PBEsol predicts that Ti8Ga5N4 (space group P-6m2) has an average volume per atom of 13 Å³ per atom.
r²SCAN+rVV10 gives CaRe2O8 (space group P-3m1) an average volume per atom of 15 Å³ per atom.
r2SCAN gives Zr<sub>16</sub>Nb<sub>3</sub>N<sub>19</sub> (space group R-3) an average volume per atom of 12 Å³ per atom.
r²SCAN+rVV10 gives Li<sub>2</sub>Mg<sub>2</sub>SbAs (space group I-42d) an average volume per atom of 22 Å³ per atom.
r2SCAN gives Sr<sub>15</sub>SnW<sub>8</sub>O<sub>40</sub> (space group P1) an average volume per atom of 14 Å³ per atom.
r²SCAN+rVV10 gives Sr<sub>2</sub>CdS<sub>3</sub> (space group P-3m1) an average volume per atom of 25 Å³ per atom.
r2SCAN predicts that CuAlO2 (space group Pna21) has an average volume per atom of 11 Å³ per atom. When CuAlO2 (R-3m) is measured, the volume is 10.04 Å³/atom (diffraction).
HSE06 gives MgGaSiN<sub>3</sub> (space group P2<sub>1</sub>) an average volume per atom of 11 Å³ per atom.